DFT (PBEsol) predicts that Ga2AlSb3 (F222, orthorhombic) has an average DOS within approximately ±0.4 eV of the Fermi level of 0.397 states/eV per atom.
r2SCAN meta-GGA gives La6Zn4AlSn (I4/mmm, tetragonal) an average DOS within approximately ±0.4 eV of the Fermi level of 0.805 states/eV per atom.
BEEF-vdW predicts that V2W (Fmmm, orthorhombic) has an average DOS within approximately ±0.4 eV of the Fermi level of 1.251 states/eV per atom.
r²SCAN-L gives LaCo2As2 (Fmmm, orthorhombic) an average DOS within approximately ±0.4 eV of the Fermi level of 0.585 states/eV per atom, a near-E_F spin polarization of 1.71 % and a maximum atom-resolved spin moment of 0.872 μ_B.
LDA (VWN) gives Cr3Si-type Nb3Rh an average DOS within approximately ±0.4 eV of the Fermi level of 0.939 states/eV per atom.
DFT (PBEsol) gives HfGeS (P4/nmm, tetragonal) (remark: doubtful) an average DOS within approximately ±0.4 eV of the Fermi level of 0.125 states/eV per atom.
HSEsol predicts that Hf4IrAu (P4/mmm, tetragonal) has an average DOS within approximately ±0.4 eV of the Fermi level of 0.389 states/eV per atom.
HSE12s gives MgZnY4Sc2N2 (I4/mmm, tetragonal) an average DOS within approximately ±0.4 eV of the Fermi level of 0.476 states/eV per atom, a Hill shear modulus of 63.30 GPa, an E_VRH of 153.2 GPa, a maximum zone-centre vibrational frequency of the computational cell of 525.3 1/cm, a Voigt-Reuss-Hill Poisson ratio ν_VRH of 0.211 and a longitudinal sound velocity v_l (polycrystalline) of 6.204 km s⁻¹.
r2SCAN meta-GGA gives NbWO4 (P-421m) an average DOS within approximately ±0.4 eV of the Fermi level of 0.341 states/eV per atom.
r2SCAN meta-GGA predicts that Zr4AgAu3Zn4 (Imm2, orthorhombic) has an average DOS within approximately ±0.4 eV of the Fermi level of 0.573 states/eV per atom, a maximum zone-centre vibrational frequency of the computational cell of 224.8 1/cm and a mixing energy relative to ZrAgZn and ZrAuZn in the P-6m2 structure of -1.629 meV per atom.
HISS predicts that FePtNi2 (F222, orthorhombic) has an average DOS within approximately ±0.4 eV of the Fermi level of 0.316 states/eV per atom, a near-E_F spin polarization of -38.70 % and a maximum atom-resolved spin moment of 3.620 μ_B.
DFT (PBEsol) gives Al3N2P (P3m1, trigonal) (shear strain of +1.5% between the [0001] and [11-20] directions) an average DOS within approximately ±0.4 eV of the Fermi level of 0.069 states/eV per atom, an E_strained − E_unstrained of 0.534 meV per atom and a shear stress of 0.865 GPa.
Experimentally, unstrained MnN (theta-MnN, tetragonally distorted NaCl type, I4/mmm) has an ordered moment of 3.3 μB (for Mn, 300 K, neutron powder diffraction). HSE06 hybrid DFT predicts that θ-manganese mononitride (I4/mmm, tetragonal) (-3% strain applied along the [110] axis) has an average DOS within approximately ±0.4 eV of the Fermi level of 0.199 states/eV per atom, a maximum atom-resolved spin moment of 3.703 μ_B, an E_strained − E_unstrained of 7.099 meV per atom and a uniaxial stress σ (positive in tension) of -6.181 GPa.
r2SCAN meta-GGA gives Mg2Ni (C2/m) an average DOS within approximately ±0.4 eV of the Fermi level of 0.471 states/eV per atom and a maximum zone-centre vibrational frequency of the computational cell of 312.9 1/cm.
HSE06 hybrid DFT gives cubic dizirconium carbide (Fd-3m, cubic) an average DOS within approximately ±0.4 eV of the Fermi level of 0.292 states/eV per atom.
Experiment gives Mn3SnN (Pm-3m) an ordered moment of 2.5 μB (powder, for Mn, 250 K, neutron diffraction). DFT-LDA predicts that antiperovskite Mn3SnN has an average DOS within approximately ±0.4 eV of the Fermi level of 1.464 states/eV per atom, a near-E_F spin polarization of -12.02 % and a maximum atom-resolved spin moment of 2.364 μ_B.